{"formula": "In4PAs2Sb", "sg": "Pmm2", "xc": "PET-MAD-S 1.6 (machine-learned potential)", "volume [Å^3/atom]": 29.2}
{"formula": "Zn2MgSeTe2", "sg": "P3m1", "xc": "DFT (PBEsol)", "volume [Å^3/atom]": 27.6}
{"formula": "Ca2ClFAt2", "sg": "P-4m2", "xc": "rVV10", "volume [Å^3/atom]": 29.1}
{"formula": "Sr3BaO4", "sg": "Pm-3m", "xc": "LDA+SOC", "volume [Å^3/atom]": 17.3}
{"formula": "SnHgSe", "sg": "P3m1", "xc": "DFT (PBEsol)", "volume [Å^3/atom]": 26.1}
{"formula": "β-aluminum titanate", "xc": "rigid-ion Morse (force field)", "remark": "doubtful: it relaxed to a cell whose proportions differ from the given one's by over 8%", "volume [Å^3/atom]": 10.2}
{"formula": "Cu2Ir", "sg": "P-3m1", "xc": "BEEF-vdW", "volume [Å^3/atom]": 13.3}
{"formula": "Bi2CeLi3", "sg": "P-3m1", "xc": "DFT (r2SCAN)", "volume [Å^3/atom]": 24.2, "expt.": "volume 23.63 Å³/atom (200 K, diffraction)"}
{"formula": "cesium tetrafluoroaluminate (CsAlF4)", "sg": "P4/mmm", "xc": "r²SCAN+D4", "volume [Å^3/atom]": 14.9, "expt.": "CsAlF4 (P-62m): volume 16.12 Å³/atom (diffraction)"}
{"formula": "AuCaBa2", "sg": "P4/mmm", "xc": "BEEF-vdW", "volume [Å^3/atom]": 43.4}
{"formula": "Sc3Te2Se", "sg": "P-3m1", "xc": "MACE-MPA-0 (machine-learned potential)", "volume [Å^3/atom]": 23.9}
{"formula": "AgY2NaSe4", "sg": "P2/m", "case": "-1% uniaxial deformation along [010]", "xc": "DFT (PBEsol)", "volume [Å^3/atom]": 23.7}
{"formula": "Hf3Rh6Zn2Ga", "sg": "Immm", "case": "at 10 GPa", "xc": "DFT (r2SCAN)", "volume [Å^3/atom]": 14.5}
{"formula": "BiGa4As3", "sg": "P-43m", "xc": "PET-MAD-S 1.6 (machine-learned potential)", "volume [Å^3/atom]": 25.0}
{"formula": "MoGeO2", "sg": "R-3m", "case": "-1% uniaxial deformation along [11-20]", "xc": "SevenNet-0 (machine-learned potential)", "volume [Å^3/atom]": 13.7}
{"formula": "HfSc2BaO6", "sg": "R3", "xc": "SevenNet-0 (machine-learned potential)", "volume [Å^3/atom]": 13.7}